{"formula": "CoCuSi2", "sg": "Pmn2_1, No. 31", "xc": "GGA-PBEsol", "unit-cell parameter a [Å]": 3.408, "b-axis length [Å]": 5.114, "c-axis lattice parameter [Å]": 5.562, "theoretical density [g/cm^3]": 6.120, "average nearest-neighbor distance ⟨d_NN⟩ [Å]": 2.271, "shortest nearest-neighbor distance [Å]": 2.259}
{"formula": "CsNbWO6", "sg": "Imma, No. 74", "case": "neutral vacant O site (next to 2 Nb), 36-atom cell", "xc": "GGA-PBEsol", "maximum local spin moment [μB]": 0.162}
{"formula": "HfZrPtS6", "case": "neutral vacant Hf site in a sheet, 36-atom cell", "xc": "HSE06@PBE", "E_vac − E_VBM [eV]": 7.00}
{"formula": "In2YAlN4", "sg": "P3m1, No. 156", "case": "neutral vacant In site (site 2 of 2), under +1.5% of biaxial strain in the (0001) plane (on the ordered crystal's own axes), 32-atom cell", "xc": "GGA-PBE", "remark": "doubtful", "maximum local spin moment [μB]": 0.454}
{"formula": "zincblende BeSe", "xc": "PBE+D3(BJ)", "CBM effective mass [mₑ]": 0.35}
{"formula": "SrHBr", "sg": "P4/nmm, No. 129", "case": "Br-site Cl, 1 in 16", "xc": "GGA-PBE", "ΔE_sub [eV]": -0.39}
{"formula": "β-KBiS2", "xc": "GGA-PBE", "unit-cell parameter a [Å]": 4.160, "c-axis lattice parameter [Å]": 22.34, "measured": "a = 4.129, c = 22.09 Å (293 K, diffraction)"}
{"formula": "YAlSi", "sg": "Cmcm, No. 63", "case": "(110) facet, 7.5 Å film", "xc": "GGA-PBE", "surface formation energy [J/m2]": 1.41}
{"formula": "Bi3SbTe6", "sg": "Cm, No. 8", "case": "two-dimensional (2D) nanosheet, 2 layers", "xc": "PBE0@PBE", "electron affinity (EA) [eV]": 4.00}
{"formula": "rhombohedral BiI3", "xc": "LDA", "mean atomic volume [Å³ per atom]": 40.4, "measured": "volume 42.23 Å³/atom (diffraction)"}
{"formula": "Fe3Ag", "sg": "Pm-3m", "xc": "MACE-MPA-0 (machine-learned potential)", "bulk modulus B_0 [GPa]": 154}
{"formula": "1T-HfS2", "sg": "P-3m1, No. 164", "case": "S-site Te, 1 in 18", "xc": "SCAN", "remark": "doubtful: it includes the strain energy of another functional's geometry", "ΔE_sub [eV]": 1.54}
{"formula": "IrO2", "sg": "Pa-3", "case": "(110) surface, 5.2 Å film", "xc": "vdW-DF2", "remark": "doubtful: it includes the strain energy of another functional's geometry", "surface formation energy [J/m2]": 1.99}
{"formula": "layered hexagonal AlN", "case": "(11-20) facet, 9.9 Å film", "xc": "LDA", "electron affinity (EA) [eV]": 2.99, "measured": "AlN (wurtzite, P63mc): electron affinity 1.9 eV (298 K)"}
{"formula": "TiNbCo4", "sg": "F-43m, No. 216", "case": "neutral Co antisite on the Nb site, 24-atom cell", "xc": "GGA-PBEsol", "remark": "doubtful", "net spin magnetisation per cell [μB]": 7.295}
{"formula": "ThCoSi3", "sg": "I4mm, No. 107", "case": "(100) facet, 8.3 Å film", "xc": "r²SCAN", "DOS within ~0.2 eV of E_F [states/eV per atom]": 0.348}
{"formula": "MgCdZnO3", "sg": "Cm, No. 8", "case": "(010) facet, 8.3 Å film", "xc": "r2SCAN+D3(BJ)", "computed energy band gap [eV]": 1.75}
{"formula": "Al2BN3", "sg": "Cmc2_1, No. 36", "case": "(100) facet, 8.9 Å film", "xc": "PBE0@PBE", "computed energy band gap [eV]": 4.60}
{"formula": "wurtzite SiGe", "sg": "P63mc", "case": "(11-20) surface, 7.8 Å film, hydrogen-capped", "xc": "GGA-PBEsol", "electron affinity (EA) [eV]": 3.15}
{"formula": "ZrGa2-type TiAl2", "case": "(010) facet, 18.2 Å film", "xc": "GGA-PBE", "average nearest-neighbor distance ⟨d_NN⟩ [Å]": 2.730, "film thickness measured between the outermost atomic centers [Å]": 16.40, "shortest nearest-neighbor distance [Å]": 2.684}
{"formula": "MnIrGe2", "sg": "P6/mmm", "xc": "LDA", "DOS within ~0.4 eV of E_F [states/eV per atom]": 0.543, "spin polarization near the Fermi level [%]": -8.36, "maximum local spin moment [μB]": 1.746}
{"formula": "SnBiSbTe4", "sg": "R3m, No. 160", "case": "two-dimensional (2D) nanosheet, 1 layer", "xc": "MS2", "remark": "doubtful", "electron affinity (EA) [eV]": 4.31}
{"formula": "Be2GeSiAs4", "sg": "I-4, No. 82", "xc": "rSCAN", "computed largest E_g near the Fermi energy [eV]": 0.875, "computed occupied-unoccupied gap [eV]": 0.875}
{"formula": "LaAlO3", "sg": "I4/mcm, No. 140", "case": "(100) facet, 10.8 Å film", "xc": "GGA-PBE", "average nearest-neighbor distance ⟨d_NN⟩ [Å]": 1.989, "film thickness measured between the outermost atomic centers [Å]": 10.12, "shortest nearest-neighbor distance [Å]": 1.827}